First-principles data

Task: estimate the r2SCAN result for Fr2RbH3 (I4/mmm) (-2% biaxial strain in the (100) plane).
Answer: unit cell dimension c 18.62 Å, theoretical density 4.742 g/cm³, mean nearest-neighbor separation 3.024 Å, d_min(Rb–first shell) 2.931 Å, largest Rb–ligand distance in the first coordination shell 3.171 Å and relative change in the (100) interplanar spacing 1.189 %

Q: What does r2SCAN give for NaMg₂AlS₄ (I4̄2m) (biaxially strained by +2.4% in the (100) plane)?
A: The unit cell dimension c is 10.39 Å, the theoretical density is 2.034 g/cm³, the mean nearest-neighbor separation is 2.374 Å, the d_min(Mg–first shell) is 2.474 Å, the largest Mg–ligand distance in the first coordination shell is 2.491 Å and the relative change in the (100) interplanar spacing is -2.665 %.

Q: What does r2SCAN give for Pd₂Tl₃ (P3̄m1) (biaxially strained by -0.8% in the (101̄0) plane)?
A: The unit cell dimension c is 5.606 Å, the theoretical density is 12.41 g/cm³, the mean nearest-neighbor separation is 2.801 Å, the d_min(Pd–first shell) is 2.789 Å, the largest Pd–ligand distance in the first coordination shell is 3.186 Å and the relative change in the (101̄0) interplanar spacing is 1.030 %.

Q: What does r2SCAN give for InAlO₃ (R3m) (biaxially strained by -2.4% in the (112̄0) plane)?
A: The unit cell dimension c is 17.51 Å, the theoretical density is 5.927 g/cm³, the mean nearest-neighbor separation is 1.904 Å, the d_min(O–first shell) is 1.844 Å, the largest O–ligand distance in the first coordination shell is 1.882 Å and the relative change in the (112̄0) interplanar spacing is 2.505 %.

Task: estimate the r2SCAN result for SrPdAg₄ (P6̄m2) (biaxially strained by -1% in the (101̄0) plane).
Answer: unit cell dimension c 4.523 Å, theoretical density 8.402 g/cm³, mean nearest-neighbor separation 2.850 Å, d_min(Sr–first shell) 3.224 Å, largest Sr–ligand distance in the first coordination shell 3.622 Å and relative change in the (101̄0) interplanar spacing 0.975 %

Q: What does HSE06 give for LiCuGa₂Se₄ (I4̄2m) ([100] axis strained uniaxially by +0.5%)?
A: The unit cell dimension c is 11.71 Å, the theoretical density is 4.840 g/cm³, the mean nearest-neighbor separation is 2.442 Å, the d_min(Li–first shell) is 2.484 Å, the largest Li–ligand distance in the first coordination shell is 2.484 Å and the mean transverse strain ε_trans is -0.186 %.

Q: What does r2SCAN give for 2H-Au ([112̄0] axis strained uniaxially by -0.5%) (remark: doubtful: the k-mesh, or the interpolation on it, may be too coarse)?
A: The unit cell dimension c is 4.879 Å and the mean transverse strain ε_trans is 0.178 %.
In experiments on unstrained Au (P63/mmc), a = 2.9, c = 4.88 Å (diffraction).

Q: What does r2SCAN give for TiNiSi₄ (R3̄m) ([112̄0] axis strained uniaxially by +1.5%)?
A: The unit cell dimension c is 22.65 Å, the theoretical density is 4.121 g/cm³, the mean nearest-neighbor separation is 2.352 Å, the d_min(Si–first shell) is 2.270 Å, the largest Si–ligand distance in the first coordination shell is 2.985 Å and the mean transverse strain ε_trans is -0.435 %.

Q: What does r2SCAN give for fct FePt ([100] axis strained uniaxially by +3%)?
A: The unit cell dimension c is 3.666 Å, the theoretical density is 14.78 g/cm³, the mean nearest-neighbor separation is 2.684 Å, the d_min(Fe–first shell) is 2.684 Å, the largest Fe–ligand distance in the first coordination shell is 2.812 Å and the mean transverse strain ε_trans is -0.831 %.
Measurements on unstrained FePt (CuAu type (L1_0), P4/mmm) find a = 2.719, c = 3.722 Å (primitive tetragonal cell, c/a = 1.369). Measurements on unstrained FePt (tetraferroplatinum, tetragonal, P4/mmm) find a density of 15.16 g/cm³.

Task: estimate the PBEsol result for MgZn4S3Se2 (R3m) (+2.4% uniaxial strain along [1-100]).
Answer: unit cell dimension c 47.73 Å, theoretical density 4.208 g/cm³, mean nearest-neighbor separation 2.371 Å, d_min(Mg–first shell) 2.417 Å, largest Mg–ligand distance in the first coordination shell 2.454 Å and mean transverse strain ε_trans -0.714 %

Task: estimate the r2SCAN result for Ba2MnZn2Sb2O2 (I4/mmm) (remark: doubtful: two programs disagree under PBEsol).
Answer: unit cell dimension c 20.50 Å

Task: estimate the HSE06 result for FrOsF₆ (R3̄m) (biaxially strained by -2% in the (101̄0) plane).
Answer: unit cell dimension c 8.264 Å, theoretical density 5.386 g/cm³, mean nearest-neighbor separation 2.047 Å, d_min(F–first shell) 1.879 Å, largest F–ligand distance in the first coordination shell 1.880 Å and relative change in the (101̄0) interplanar spacing 1.641 %

Task: estimate the r2SCAN result for CaCu5-type SrPt₅ (biaxially strained by -1.2% in the (101̄0) plane).
Answer: unit cell dimension c 4.306 Å, theoretical density 15.93 g/cm³, mean nearest-neighbor separation 2.742 Å, d_min(Sr–first shell) 3.127 Å, largest Sr–ligand distance in the first coordination shell 3.487 Å and relative change in the (101̄0) interplanar spacing 1.280 %
Measurements on unstrained SrPt5 (Cu5Ca type, P6/mmm) find a density of 16.14 g/cm³. Measurements on unstrained SrPt5 (P6/mmm) find a = 5.39, c = 4.37 Å (quoted from Pearson's handbooks).

Task: estimate the r2SCAN result for α-Ti (biaxially strained by -1.2% in the (101̄0) plane).
Answer: unit cell dimension c 4.579 Å, theoretical density 4.657 g/cm³, mean nearest-neighbor separation 2.835 Å, d_min(Ti–first shell) 2.835 Å, largest Ti–ligand distance in the first coordination shell 2.951 Å and relative change in the (101̄0) interplanar spacing 1.071 %
In experiments on unstrained Ti (P63/mmc), the density is 4.5 g/cm³ (wire). In experiments on unstrained Ti (hcp, P63/mmc), a = 2.95, c = 4.67 Å.

Task: estimate the HSE06 result for ZnPbF6 (R-3).
Answer: unit cell dimension c 14.19 Å, theoretical density 5.308 g/cm³, mean nearest-neighbor separation 2.035 Å, d_min(Pb–first shell) 2.064 Å and largest Pb–ligand distance in the first coordination shell 2.064 Å
Experiment gives it a = 5.21, c = 14.15 Å (LiSbF6 type, 298 K).

Task: estimate the r2SCAN result for LiNbO3-type MgTiO3 (R3c) (+1% biaxial strain in the (10-10) plane).
Answer: unit cell dimension c 13.88 Å, theoretical density 3.865 g/cm³, mean nearest-neighbor separation 1.888 Å, d_min(O–first shell) 1.844 Å, largest O–ligand distance in the first coordination shell 2.174 Å and relative change in the (101̄0) interplanar spacing -0.684 %
As measured, MgTiO3 (LiNbO3-type, R3c) has a = 5.077, c = 13.716 Å (quenched from 21 GPa and 1600 °C, measured at ambient pressure, powder X-ray diffraction). As measured, unstrained MgTiO3 (hexagonal, R-3) has a density of 3.85 g/cm³ (298 K).

Task: estimate the r2SCAN result for CaIn₂SnO₆ (R3) (biaxially strained by +1.5% in the (101̄0) plane).
Answer: unit cell dimension c 14.96 Å, theoretical density 6.078 g/cm³, mean nearest-neighbor separation 2.117 Å, d_min(In–first shell) 2.112 Å, largest In–ligand distance in the first coordination shell 2.312 Å and relative change in the (101̄0) interplanar spacing -1.310 %

Q: What does HSE06 give for FeAuF₆ (R3̄) (biaxially strained by +0.8% in the (101̄0) plane)?
A: The unit cell dimension c is 14.02 Å, the theoretical density is 5.153 g/cm³, the mean nearest-neighbor separation is 1.945 Å, the d_min(Fe–first shell) is 1.923 Å, the largest Fe–ligand distance in the first coordination shell is 1.924 Å and the relative change in the (101̄0) interplanar spacing is -0.294 %.

Task: estimate the r2SCAN result for tetragonal HfO₂ (biaxially strained by -1.2% in the (100) plane).
Answer: unit cell dimension c 5.140 Å, theoretical density 10.66 g/cm³, mean nearest-neighbor separation 2.058 Å, d_min(O–first shell) 2.052 Å, largest O–ligand distance in the first coordination shell 2.072 Å and relative change in the (100) interplanar spacing 0.974 %
In experiments on unstrained HfO2 (phase not stated), the density is 10.108 g/cm³ (X-ray diffraction).

Task: estimate the r2SCAN+rVV10 result for rucklidgeite (PbBi₂Te₄) (R3̄m) (remark: doubtful).
Answer: unit cell dimension c 42.70 Å
Measurements on it find a = 4.439, c = 41.733 Å (powder X-ray diffraction).

Q: What does r2SCAN give for BeCu₂SnTe₄ (I4̄) ([100] axis strained uniaxially by -0.8%)?
A: The unit cell dimension c is 11.97 Å, the theoretical density is 5.883 g/cm³, the mean nearest-neighbor separation is 2.536 Å, the d_min(Sn–first shell) is 2.794 Å, the largest Sn–ligand distance in the first coordination shell is 2.794 Å and the mean transverse strain ε_trans is 0.281 %.

Q: What does r2SCAN give for Ta₅Fe (P4/mmm) (biaxially strained by -1.2% in the (100) plane)?
A: The unit cell dimension c is 9.739 Å, the theoretical density is 15.93 g/cm³, the mean nearest-neighbor separation is 2.764 Å, the d_min(Ta–first shell) is 2.706 Å, the largest Ta–ligand distance in the first coordination shell is 3.392 Å and the relative change in the (100) interplanar spacing is 1.378 %.

Task: estimate the r2SCAN result for NaLiHgF₆ (P312) (remark: doubtful: two programs disagree under PBEsol).
Answer: unit cell dimension c 4.817 Å

Q: What does HSE06 give for B₂NP (R3m) (biaxially strained by +4.5% in the (101̄0) plane)?
A: The unit cell dimension c is 15.03 Å, the theoretical density is 2.958 g/cm³, the mean nearest-neighbor separation is 1.695 Å, the d_min(B–first shell) is 1.624 Å, the largest B–ligand distance in the first coordination shell is 2.059 Å and the relative change in the (101̄0) interplanar spacing is -1.297 %.